ScAg2 [I4/mmm] by PET-OMAD-S (machine-learned potential) => volume 18 Å³/atom
titanium carbide [P63mc] by PBE => density of states within about 0.2 eV of the Fermi level 0.123 states/eV per atom
AlBP2 [Cm] by PBEsol => density 2.413 g/cm³, mean distance to the nearest neighbour 2.005 Å, lattice constant a 14.03 Å, lattice constant b 3.310 Å, lattice constant c 6.117 Å, β of the conventional cell 104.9 °
Ni2PAsSe6 [Cm] by LDA => density of states within about 0.2 eV of the Fermi level 0.663 states/eV per atom
ordered MoS0.5Se1.5 [P3m1] by PBE0 => calculated band gap 1.9 eV
L12 Fe3Ga [Pm-3m], +0.75% biaxial strain in the (001) plane by PBEsol => net moment 1.7 μB/atom
Ce2AsO2 [I4/mmm] by SCAN (remark: doubtful: it includes the strain energy of another functional's geometry) => energy of formation -3.0 eV/atom
SiO2 [P6222], -2% biaxial strain in the (10-10) plane by MACE-MPA-0 (machine-learned potential) => volume 14 Å³/atom; vs expt.: unstrained SiO2 (P6222): volume 13.23 Å³/atom (diffraction)
KScTi2O6 [Amm2] by r2SCAN => volume 12 Å³/atom
wurtzite AlN [P63mc] by PET-OMat-S (machine-learned potential) => energy of formation -1.5 eV/atom; vs expt.: formation enthalpy -1.65 eV/atom (298 K, Kubaschewski thermochemical tables)
1T-tin diselenide [P-3m1], -1.5% uniaxial strain along [0001] by PBE+D3(BJ) (remark: without LO-TO splitting) => top optical phonon 238 cm-1
ordered Sc0.5Ga0.5N [P4/mmm] by MACE-MPA-0 (machine-learned potential) => shear modulus (Hill average) 110.9 GPa, Young's modulus (Hill average) 278.9 GPa, elastic constant C11 386.7 GPa, elastic constant C12 67.47 GPa, elastic constant C13 131.2 GPa, elastic constant C33 294.9 GPa
CrNbSe4 [Cmmm] by PBE (remark: doubtful: it includes the strain energy of another functional's geometry) => energy of formation -0.5 eV/atom
ordered GeS0.5Se0.25Te0.25 [Pm], +2% biaxial strain in the (001) plane by rev-vdW-DF2 => strain normal to the (001) plane -1.197 %
MnFe2CoPt8 [Pmm2] by MACE-MPA-0 (machine-learned potential) (remark: without LO-TO splitting) => top optical phonon 202 cm-1
cubic strontium fluoride [Fm-3m] by rSCAN (remark: doubtful) => lowest optical phonon at the zone centre (negative if imaginary) 227.8 cm⁻¹
cubic SrTiO3 [Pm-3m], +2.25% shear strain between [110] and [001] by vdW-DF-C09 (remark: without LO-TO splitting) => top optical phonon 554 cm-1; vs expt.: unstrained SrTiO3 (cubic perovskite, Pm-3m): highest zone-centre phonon 546 cm⁻¹ (earlier experimental reports)
FeCo3 [Pm-3m] by MACE-MPA-0 (machine-learned potential) => energy relative to the Cmmm structure -0.62 meV/atom
gallium selenide, atomically thin sheet, +1.6% uniaxial strain along a shortest lattice vector, other dimensions held by PBEsol => energy relative to the unstrained cell 1.568 meV/atom, uniaxial stress, positive in tension 1.150 N/m
ordered Sc0.25Ga0.5Al0.25N [Pm], +2% uniaxial strain along [010], other dimensions held by revPBE => calculated band gap 2.6 eV
ordered CdScAl0.5Ga0.5O4 [Pm] by PBEsol => volume 12 Å³/atom
TiMoRu3Co3 [P4mm] by MACE-MPA-0 (machine-learned potential) => shear modulus (Hill average) 99.96 GPa, Young's modulus (Hill average) 261.7 GPa, elastic constant C11 318.2 GPa, elastic constant C12 168.9 GPa, elastic constant C13 192.1 GPa, elastic constant C33 313.4 GPa
Co2NiSi6 [Fmmm] by r2SCAN => density of states within about 0.4 eV of the Fermi level 0.257 states/eV per atom
LiZr3Se6 [P-3m1] by PBE+D3(BJ) => volume 22 Å³/atom